Formula & Space group & Functional & Volume [Å³/atom] & experiment \\
\hline
Ag2 Au1 Rb1 Se2 & C2/m & SG4 & 29.6 & - \\
As3 Mn4 Ru8 Sb1 & Pm3̄m & DFT (PBEsol) & 13.6 & - \\
Ca1 Ge2 Mn1 Pd1 & I4̄m2 & DFT (PBEsol) & 17.9 & - \\
Ce3 Rh2 & R3̄ & DFT (PBEsol) & 22.4 & - \\
NiAs-type molybdenum mononitride & - & PET-MAD-S 1.6 (machine-learned potential) & 10.0 & MoN (P63mc): volume = 10.01 Å³/atom (diffraction) \\
Bi1 La3 Se2 & P3̄m1 & r2SCAN+D3(BJ)-ATM & 30.8 & - \\
zinc telluride & P6₃mc & PET-OMat-S+D3(BJ) (machine-learned potential) & 28.2 & ZnTe (F-43m): volume = 28.22 Å³/atom (diffraction) \\
N1 Ti4 & Pm3̄m & DFT (PBEsol) & 14.0 & - \\